Calculated properties

* CdCN2 (I-42d), +1.5% biaxial strain in the (100) plane, other dimensions held: PET-OMAD-S+D3(BJ) (machine-learned potential) lowest optical phonon at the zone centre (negative if imaginary) 29.53 cm⁻¹
* sulfur dioxide (#41), at 1 GPa: DFT-LDA (remark: without LO-TO splitting) highest zone-center phonon frequency 1223 cm⁻¹ [observed: SO2 (Aea2) at ambient pressure: highest zone-centre phonon = 1322 cm⁻¹ (infrared absorption)]
* Ge1 P1 Te3 (#148), (0001)-plane biaxial strain: -3%: r²SCAN+D3(BJ) (remark: doubtful: it relaxed to a cell whose proportions differ from the given one's by over 8%; without LO-TO splitting) highest zone-center phonon frequency 311 cm⁻¹
* Rb2NbF4 (Fmmm): r²SCAN+D3(BJ) (remark: doubtful: it includes the strain energy of another functional's geometry) formation energy -2.49 eV per atom
* Ga1 La1 N1 Y2 (#123): PET-MAD-S 1.6 (machine-learned potential) bulk modulus 73 GPa
* Ni4 Pt1 (#87), uniaxially strained by -4.5% along [110]: HSE06 hybrid DFT calculated band gap 0.00 eV
* NiCu2 (I4/mmm), on the lattice of PdCu2: optB88-vdW density of states within about 0.2 eV of the Fermi level 0.560 states/eV per atom, mean Fermi velocity 4.283 10⁵ m/s
* Ge2 Mo3 Si1 Ti3 (#189): r2SCAN meta-GGA density of states within about 0.2 eV of the Fermi level 0.757 states/eV per atom